Simulation summary

compound	symmetry	case	experimental value	functional	remark	result
α-quartz silicon(IV) oxide	-	-	formation enthalpy -3.14 eV/atom (α quartz, 298 K)	r2SCAN	doubtful: it includes the strain energy of another functional's geometry	enthalpy of formation -2.93 eV/atom
ZnFePBr	Pm	ε_biax = +0.8% in the (100) plane	-	PBE	-	magnetization M 0.00 Bohr magnetons per atom
Ga4Al2P5As	Pmm2	at 2 GPa	-	r²SCAN0+D4	-	calculated band gap E_g 2.89 eV
ordered CdS₀.₅Se₀.₅	R-3m	fixed Sn₂SSe cell	-	r2SCAN	-	calculated E_g (direct) 0.314 eV
NiCo₃Si₈	Pmmm	-	-	PBE	-	average volume per atom 12.9 Å3/atom
Nb₄Ta₂HfN₇	Cm	ε_biax = -0.5% in the (001) plane	-	PET-MAD-S 1.6 (machine-learned potential)	-	strain energy 0.807 meV per atom; ⟨σ_∥⟩ (tension positive) -2.352 GPa
ordered Sn₀.₇₅Si₀.₂₅O₂	C2/m	ε_biax = -1% in the (001) plane	-	r2SCAN	-	lattice constant a 9.027 Å; length of lattice vector b 6.104 Å; unit-cell edge length c 4.721 Å; ρ 6.539 g/cm^3; mean nearest-neighbour (NN) spacing 1.894 Å; shortest bond length from Sn to its first coordination sphere 1.998 Å
Sn₂GeSiO₈	P2/m	ε_biax = -1% in the (001) plane	-	rigid-ion Morse (force field)	-	strain energy 2.658 meV per atom; ⟨σ_∥⟩ (tension positive) -4.148 GPa
InBP2	R3m	+1.2% biaxial strain in the (0001) plane	-	r2SCAN	-	calculated band gap E_g 0.24 eV
ZnSnSbBi	R3m	-	-	PBE	-	ρ 7.557 g/cm^3; mean nearest-neighbour (NN) spacing 2.951 Å; lattice constant a 4.410 Å; unit-cell edge length c 20.15 Å; average Zn-site bond length (7 nearest neighbors) 2.943 Å
Ru₂CaSrO₆	I-42m	ε_biax = -1.6% in the (001) plane	-	r2SCAN	-	average volume per atom 11.6 Å3/atom
Pb2MgSSe2	Immm	-	-	PBEsol	-	enthalpy of formation -0.75 eV/atom
GaAlN2	P3m1	-	-	MACE-MPA-0 (machine-learned potential)	-	enthalpy of formation -0.99 eV/atom
zinc germanium dinitride (ZnGeN₂)	P3m1	-	-	r2SCAN	doubtful: it includes the strain energy of another functional's geometry	relative energy vs. the R3m polymorph 9.58 meV per atom
ordered Sn₀.₁Si₀.₉	I-4	-	-	HSE06@PBE	-	calculated band gap E_g 1.13 eV
NiHfGeSi	Pmn2₁	ε_biax = +2.4% in the (010) plane	-	PBEsol	-	density of states within about 0.2 eV of the Fermi energy 0.369 states/eV per atom; strain energy 11.33 meV per atom; ⟨σ_∥⟩ (tension positive) 4.952 GPa
TeI2	P42/mnm	at 1 GPa	-	HSE06@PBE	-	calculated E_g (direct) 1.254 eV
CuGd₃GeS₇	P6₃	-	-	PBE+U	-	magnetization M 1.75 Bohr magnetons per atom
zincblende aluminium arsenide	F-43m	uniaxial strain ε = -2.4% along [001]	unstrained AlAs (F-43m): volume 22.67 Å³/atom (diffraction)	CHGNet 0.3.0 (machine-learned potential)	-	average volume per atom 23.4 Å3/atom
MoZrCSi	R3m	-	-	PBEsol	-	enthalpy of formation -0.45 eV/atom
AlMo	Cmmm	fixed TaAl cell	-	r2SCAN	-	density of states within about 0.2 eV of the Fermi energy 0.801 states/eV per atom; mean carrier speed at the Fermi energy 5.660 10⁵ m/s
Mg₄Hg₂Se₃Te₃	P3m1	-	-	PET-MAD-S 1.6 (machine-learned potential)	-	lowest Γ-point phonon frequency excluding acoustic modes (imaginary reported as negative) 16.89 cm⁻¹
ScSn2NbO6	P4/mmm	-	-	MACE-MPA-0 (machine-learned potential)	-	lowest Γ-point phonon frequency excluding acoustic modes (imaginary reported as negative) -236.7 cm⁻¹
CdO	Fm-3m	-	optical gap 2.5 eV	r²SCANh	-	calculated band gap E_g 0.79 eV
PtNiSi2	Pmn21	-	-	PW91	-	density of states within about 0.2 eV of the Fermi energy 0.271 states/eV per atom
Ni₄PtFe	P3m1	ε_biax = -0.5% in the (0001) plane	-	PBEsol	-	calculated band gap E_g 0.00 eV
SnGeSi2O8	Immm	+4.5% shear strain between [001] and [100]	-	PBEsol	-	static ε_r 14.7
In₃Ni	Immm	-	-	r²SCAN+rVV10	doubtful	mean carrier speed at the Fermi energy 9.029 10⁵ m/s
CuAgCo₂	R3m	ε_biax = +2% in the (0001) plane	-	PBEsol	-	lattice constant a 2.649 Å; unit-cell edge length c 24.98 Å; ρ 9.494 g/cm^3; mean nearest-neighbour (NN) spacing 2.478 Å; shortest bond length from Cu to its first coordination sphere 2.517 Å; maximum distance from Cu to its first-shell neighbors 2.714 Å
Pt₂SrBaO₆	P-6m2	-	-	MACE-MPA-0+D3(BJ) (machine-learned potential)	-	C11 130.3 GPa; C12 59.04 GPa; C13 32.61 GPa; C33 188.2 GPa; C44 -28.85 GPa
ordered Sn₀.₂₅Ge₀.₇₅S	C2/m	-	-	PET-MAD-S 1.6 (machine-learned potential)	without LO-TO splitting	highest optical phonon frequency at Γ 229 cm⁻¹
PdNi₃	Pmmn	-	-	PBEsol	doubtful: it includes the strain energy of another functional's geometry	enthalpy of formation 0.08 eV/atom